Simulation summary

We ran GGA-PBE on Al1 In1 S4 Sr1 [Ama2, #40] and found that its volume is 25.4 Å³ per atom.
When Ag1 Co2 Pd1 [P2/m, #10] is calculated with GGA-PBEsol, the volume is 13.2 Å³ per atom.
When Co7 Fe1 [P-6m2, #187] is calculated with GGA-PBEsol, the volume is 10.5 Å³ per atom.
We ran GGA-PBE on B4 Co1 Cr3 Fe1 Mo1 [Pm, #6] and found that its volume is 9.2 Å³ per atom.
We ran PBE+D4 on ordered Al0.25In0.75P [P-43m, #215] and found that its volume is 24.1 Å³ per atom.
As measured, AgGaS2 (I-42d) has a volume of 21.30 Å³/atom (diffraction). We ran MACE-MPA-0 (machine-learned potential) on chalcopyrite silver gallium disulfide [I-42d, #122] and found that its volume is 22.2 Å³ per atom.
When Ba2 Hf3 O12 Sr2 Zr1 [P-1, #2] is calculated with r²SCAN, the volume is 14.1 Å³ per atom.
When CuInSe2 (I-42d) is measured, the volume is 24.29 Å³/atom (diffraction). When alpha-copper indium selenide is calculated with GGA-PBEsol, the volume is 24.1 Å³ per atom.
We ran r²SCAN on Ga5AlSb6 [C222] and found that its volume is 29.0 Å³ per atom.
When Al2 As1 Bi1 [R3m, #160] is calculated with DFT-LDA, the volume is 26.6 Å³ per atom.
As measured, CaAl2 (Fd-3m) has a volume of 21.49 Å³/atom (diffraction). We ran GGA-PBEsol on CaAl2 [I41/amd] and found that its volume is 20.9 Å³ per atom.
Experiment gives Cl2 Cu1 H4 O4 Pb2 (P4mm) a volume of 14.63 Å³/atom (diffraction). When Cl2 Cu1 H4 O4 Pb2 [P4mm, #99] is calculated with SevenNet-0 (machine-learned potential), the volume is 15.3 Å³ per atom.
When Nb1 Si4 Ti1 [Amm2, #38] is calculated with MACE-MPA-0 (machine-learned potential), the volume is 14.6 Å³ per atom.
We ran SevenNet-0 (machine-learned potential) on B4 C2 Nd1 [P4/mmm, #123] (remark: doubtful: it relaxed to a cell whose proportions differ from the given one's by over 8%) and found that its volume is 9.7 Å³ per atom.
Experiment gives CsO3Cl (R3m) a volume of 19.67 Å³/atom (298 K, diffraction). When CsO3Cl [R3m] is calculated with GGA-PBE, the volume is 21.6 Å³ per atom.
Measurements on LiNbO3 (R-3) find a volume of 11.26 Å³/atom (diffraction). When ilmenite lithium metaniobate is calculated with MACE-MPA-0 (machine-learned potential), the volume is 11.7 Å³ per atom.
When ordered Sc0.8Al0.2N [C2/m, #12] is calculated with GGA-PBEsol, the volume is 10.6 Å³ per atom.
We ran GGA-PBEsol on Ca1 Cd2 La1 [Fm-3m, #225] and found that its volume is 27.8 Å³ per atom.
When Li2Al2SiGe3O12 [P1] is calculated with SevenNet-0 (machine-learned potential), the volume is 10.8 Å³ per atom.
Measurements on KNdTe2 (R-3m) find a volume of 36.97 Å³/atom (diffraction). When KNdTe2 [R-3m] is calculated with PET-OMat-S (machine-learned potential), the volume is 38.3 Å³ per atom.
When CoTiO3 (R-3) is measured, the volume is 10.27 Å³/atom (diffraction). We ran rigid-ion Morse (force field) on ilmenite-type cobalt titanium trioxide and found that its volume is 10.6 Å³ per atom.
We ran PET-OMAD-S (machine-learned potential) on Cd2 Pt1 [Fm-3m, #225] and found that its volume is 21.2 Å³ per atom.
We ran r²SCAN on As1 Ga1 Ni1 Pd1 [Pmn2_1, #31] and found that its volume is 14.9 Å³ per atom.
When Co1 Ni1 Si2 [Pmm2, #25] is calculated with GGA-PBEsol, the volume is 11.1 Å³ per atom.